Computed values

DFT-r2SCAN predicts that the (0001) surface of rhombohedral Tm6NpO12 in No. 148 has a H2O adsorption energy at a metal or metalloid cation site of -0.90 eV, a NH3 adsorption energy at a metal or metalloid cation site of -0.84 eV and an E_ads(H2O) − E_ads(NH3) on a metal or metalloid ion of -0.06 eV.
DFT-r2SCAN gives the (01-12) surface of trigonal CaFe2I8 in No. 164 a surface formation energy of 0.07 J/m^2.
DFT-r2SCAN predicts that cubic Ca3AlO in No. 221 has a modulus of elasticity in shear of 32 GPa and a modulus of elasticity of 80 GPa.
When CrAs (orthorhombic MnP-type, Pnma) is measured, the ordered moment is 1.7 μB (powder, for Cr, neutron diffraction). When CrAs (zincblende, F-43m) is measured, the saturation magnetisation is 0.704 T. r2SCAN+rVV10 predicts that hexagonal chromium arsenide in No. 194 has a largest site-resolved magnetic moment of 2.80 μB, a magnetization of 0.00 T, a magnitude of the spin polarization at the Fermi level of 0.00 % and a FM stabilisation energy against the most favourable competing order of -31.8 meV per magnetic atom.
Measurements on Nb3Se4 (P63/m) find a volume of 21.48 Å³/atom (diffraction). r2SCAN+rVV10 gives Nb3Se4 in P63/m a V/N of 21.7 Å3/atom.
DFT-r2SCAN predicts that the (110) surface of monoclinic Mg4PdAl3Cr4S16 in No. 10 has a surface formation energy of 0.63 J/m^2.
DFT-r2SCAN gives GaCr(BO3)2 in R-3 a formation energy per atom of -2.43 eV per atom.
DFT-r2SCAN predicts that monoclinic AgPtTe4 in No. 10 has a modulus of elasticity in shear of 24 GPa and a modulus of elasticity of 61 GPa.
DFT-r2SCAN gives tetragonal Zr16FeSi7 in No. 97 a largest site-resolved magnetic moment of 2.40 μB, a magnetization of 0.03 T, a magnitude of the spin polarization at the Fermi level of 26 % and a FM stabilisation energy against the most favourable competing order of 8 meV per magnetic atom.
vdW-DF3-opt2 predicts that Bi2AsS2 in C2/m has a magnetization M of 0.00 μ_B/atom.
DFT-r2SCAN gives the (30-31) surface of hexagonal GdNi5 in No. 191 an E_vac − E_F of 3.93 eV.
DFT-r2SCAN gives the (102) surface of tetragonal Cu3AlS4 in No. 121 an E_vac − E_F of 5.87 eV.
the study of adsorption in HSE06 (starting from r2SCAN's structures) gives the (001) surface of orthorhombic Ca2Ni2Cu in No. 71 an E_ads(H) from HSE06 of -0.77 eV, an energy of adsorption of CO from the Heyd–Scuseria–Ernzerhof (HSE06) functional of -2.146 eV and a HSE06 adsorption energy of H relative to that of CO of 1.37 eV.
DFT-r2SCAN gives Ba2Al2I in P63/mmc a V/N of 36.7 Å3/atom.
r2SCAN, against HSE06's band edges predicts that a Co_i center in monoclinic barium pentatitanate in No. 14 has a distance of the deepest charge transition level from the closer band edge of 1.87 eV.
DFT-r2SCAN predicts that Nb48Si15As in P1 has a computed band gap of 0.00 eV.
DFT-PBEsol gives tetragonal La3Cr2N6 in No. 139 a V/N of 13.0 Å3/atom.
DFT-r2SCAN predicts that the (10-110) surface of rhombohedral Zr5C3N2 in No. 166 (slab: large) has an O adsorption energy (r2SCAN) of -0.31 eV.
DFT-r2SCAN predicts that hexagonal Zr5CSb3 in No. 193 has a V/N of 20.0 Å3/atom.
DFT-r2SCAN predicts that the (001) surface of tetragonal TbAg8Al4 in No. 139 has an E_vac − E_F of 4.00 eV.
a hybrid's calculation of manganese's light (HSE06 ΔSCF on r2SCAN+U's structure, scaled to measurement) predicts that defect chalcopyrite magnesium gallium selenide has a Mn²⁺ photoluminescence (PL) energy of 2.11 eV.
r2SCAN+DMFT on the frontier bands at 600 K, paramagnetic gives triclinic Ba3Bi2RuO9 in No. 2 (bands: r2scan, kelvin: 600) a computed electronic gap of the paramagnetic phase from dynamical mean-field theory applied to the frontier bands of 2.2 eV and a screened local moment along a single axis in paramagnetic frontier-band DMFT of 3 μB.
DFT (LDA) predicts that monoclinic Y6C2N in No. 12 has a D_calc of 5.04 g/cm^3, an energy above the lowest-energy combination of other phases of 9 meV atom⁻¹ and an electronic density of states at the Fermi level N(E_F) of 1.17 per eV per atom.
HSEsol predicts that trigonal FeGa2F9 in No. 165 has a magnetization M of 0.00 μ_B/atom.
GW (G₀W₀@r2SCAN) gives orthorhombic ScInS3 in No. 36 (start: r²SCAN) a computed band gap of 3.32 eV.
DFT-r2SCAN predicts that HfSi2O6 in Ibam has a magnetization M of 0.00 μ_B/atom.
r2SCAN+U gives a neutral O vacancy in ZnNiSi2O6 in C2/c (O-rich) an energy of formation of 5.54 eV.
When V2AlC (P63/mmc) is measured, the shear modulus is 116 GPa and the Young's modulus is 235 GPa. DFT-PBEsol predicts that V2AlC MAX phase in P63/mmc has a modulus of elasticity in shear of 142 GPa and a modulus of elasticity of 338 GPa.
r2SCAN+rVV10 gives the (10-1) surface of monoclinic Zr2CuSi2 in No. 12 an E_vac − E_F of 3.89 eV.
DFT-PBEsol predicts that the (21-30) surface of hexagonal TlMo3Te3 in No. 176 has a surface formation energy of 0.17 J/m^2.
DFT-r2SCAN predicts that orthorhombic ScTi2O5 in No. 63 has a largest site-resolved magnetic moment of 0.31 μB, a magnetization of 0.00 T and a FM stabilisation energy against the most favourable competing order of -4 meV per magnetic atom.
derived from HSE06, and from the study of a defect (r2SCAN, against HSE06's band edges, with one trapped carrier's self-interaction removed) predicts that a Ga_Sn center in orthorhombic Ti2Sn3O10 in No. 35 has a depth of the dopant acceptor level from the nearest band edge of 0.46 eV.